Calculated properties

In the lab, CaWO4 (I41/a) shows a formation enthalpy of -1645.2 kJ/mol (single crystal, 298 K). Calculations on tetragonal CaWO4 [I41/a] with BEEF-vdW yield a formation enthalpy of -2.7 eV atom⁻¹.

With DFT-r2SCAN, we obtain for monoclinic Pb4(BO3)2(SO4) [P21/c] a formation enthalpy of -1.8 eV atom⁻¹.

Calculations on Rb5Li6B11O22 [C2] with B3LYP yield a formation enthalpy of -2.6 eV atom⁻¹.

With B3LYP, we obtain for monoclinic CeMoO4Cl [Pc] a formation enthalpy of -2.8 eV atom⁻¹.

When HfMn2 (P63/mmc) is measured, the formation enthalpy is -61 kJ/mol, or -0.21 eV per atom (give or take 0.021, by direct synthesis calorimetry). With revPBE+D3, we obtain for C14 HfMn2 a formation enthalpy of -0.3 eV atom⁻¹.

Experiment gives YAg2 (I4/mmm) a formation enthalpy of -79.8 kJ/mol (high-temperature direct synthesis calorimetry). With rev-vdW-DF2, we obtain for tetragonal YAg2 [I4/mmm] a formation enthalpy of -0.4 eV atom⁻¹.

With r²SCANh, we obtain for MnNi [P4/mmm] a formation enthalpy of -0.4 eV atom⁻¹.

With revPBE+D3, we obtain for KOs2O6 [Fd-3m] a formation enthalpy of -1.1 eV atom⁻¹.

With B3LYP, we obtain for wolframite InTaO4 [P2/c] a formation enthalpy of -2.6 eV atom⁻¹.

Calculations on Pd2Al [Pnma] with B3LYP yield a formation enthalpy of -1.0 eV atom⁻¹.

Calculations on orthorhombic YTe3 [Cmcm] with r²SCAN+rVV10 yield a formation enthalpy of -1.1 eV atom⁻¹.

With SCAN, we obtain for red bronze KMo3O9 [C2/m] a formation enthalpy of -2.2 eV atom⁻¹.

Calculations on trigonal BaCu2GeS4 [P3121] with MS2 yield a formation enthalpy of -0.9 eV atom⁻¹.

In the lab, Co2TiAl (Fm-3m) shows a formation enthalpy of -220 kJ/mol (powder, 298 K, high-temperature direct synthesis calorimetry). With BEEF-vdW, we obtain for Heusler Co2TiAl [Fm-3m] a formation enthalpy of -0.6 eV atom⁻¹.

As measured, CoS2 (Pa-3) has a formation enthalpy of -33.5 kcal/mol (298 K). With RPA, we obtain for pyrite CoS2 (structure relaxed at the r²SCAN level) (remark: from ferromagnetic hcp Co) a formation enthalpy of -0.4 eV atom⁻¹.

In experiments on LaSi2 (I41/amd), the formation enthalpy is -44.4 kcal/mol (298 K). Calculations on α-ThSi2-type LaSi2 with DFT-HSE06 yield a formation enthalpy of -0.7 eV atom⁻¹.